DFT results

r²SCAN gives YPd2B2C (I4/mmm) a DOS near EF (about ±0.2 eV) of 0.447 states/eV per atom, a Drude ħω_p (rms average over x, y and z) of 5.011 eV, a ħω_p,ab of 4.907 eV, an intraband plasma frequency ωp (E ∥ c) of 5.215 eV, a ⟨ρλ⟩ (orientational average) of 10.76 10⁻¹⁶ Ω m² and a product of resistivity and electron mean free path in the ab plane of 10.99 10⁻¹⁶ Ω m².

HSE predicts that Nb5Mo (Cmmm) has a volume of 17 Å³ per atom.

HSE gives SrCaGe2Se4 (P2/m) (-2.4% biaxial strain in the (001) plane) a calculated direct band gap of 2.063 eV.

r²SCAN predicts that Th2NAsO (P3m1) has a lattice parameter a of 4.058 Å, a c of 6.993 Å, a mass per unit volume of 9.475 g/cm3 and a mean NN distance of 2.509 Å.

GGA-PBEsol predicts that CO2 (P43212) has a volume of 8 Å³ per atom. In experiments on CO2 (Pa-3), the volume is 14.82 Å³/atom (150 K, diffraction).

r²SCAN gives Zr2Ir (I4/mcm) (+1.5% shear strain between [100] and [001]) (remark: without LO-TO splitting) a highest optical phonon frequency at Γ of 202 1/cm.

GGA-PBEsol gives AuPt (P-6m2) (remark: without LO-TO splitting) a highest optical phonon frequency at Γ of 131 1/cm.

HSEsol predicts that YNiB2 (Amm2) (+0.75% uniaxial strain along [100]) has a volume of 13 Å³ per atom.